DFT results

Task: estimate the DFT (r2SCAN) result for RhSn₂ (#140).
Answer: average volume per atom 19.7 Å3/atom
When RhSn2 (I4/mcm) is measured, the volume is 19.25 Å³/atom (diffraction).

Task: estimate the hybrid DFT (HSE06) result for CsSrBiBr6 (P312) (-1.6% biaxial strain in the (11-20) plane).
Answer: calculated direct band gap 4.476 eV

Q: What does DFT-PBEsol give for GaAlB₂P₄ (#8) (remark: doubtful)?
A: The ⟨ε_∞⟩ is 10.59 and the isotropically averaged refractive index n(λ → ∞) is 3.254.

Q: What does DFT-PBEsol give for CdHg₂Zn₂Te₅ (#160) (remark: without LO-TO splitting)?
A: The highest Γ-point phonon frequency is 182 cm^-1.

Q: What does hybrid DFT (HSE06) give for MnOsAl (#129)?
A: The calculated band gap is 0.00 eV.

Task: estimate the DFT (r2SCAN) result for CuSn (#191).
Answer: minimum optical phonon frequency ω_min at the Γ point (imaginary modes negative) 34.89 cm^-1

Q: What does N12 give for Ta₃Si (#139)?
A: The average volume per atom is 16.6 Å3/atom.

Q: What does DFT-PBEsol give for TaPd (P4/nmm) (+1.6% uniaxial strain along [100]) (remark: without LO-TO splitting)?
A: The highest Γ-point phonon frequency is 194 cm^-1.